Formula & Method & Mean atomic volume [Å³ per atom] & measured \\
\hline
L12 PaIr$_3$ & DFT-r2SCAN & 16.8 & volume 16.57 Å³/atom (diffraction) \\